Formula  Symmetry  System  Functional  Calculated band gap [eV]  experimental value
Gd4P3Sb  Cmmm  -  HSE06  0.00  -
cubic CaF2  -  relaxed from Immm  B3PW91  9.72  band gap = 12.0 eV (298 K)
HfPt2Ga  P63/mmc, No. 194  lattice fixed to that of TiPt2Ga  HSE06  0.00  -
V3Co6ZnGa2  Immm, No. 71  -  PBEsol+DMFT  0.00  -
Au3NbSe3Te  R3m, No. 160  -  HSE06  1.33  -
hexagonal close-packed Ni  -  +1.5% shear deformation between [1-100] and [11-20]  HSE12  0.00  unstrained Ni (Fm-3m): band gap = 0 eV (a metal, no gap)
V2Ru3Ir3  P-6m2  -  OFR2  0.00  -
Ga2AlBP4  Amm2, No. 38  -  DD-RSH-CAM  1.65  -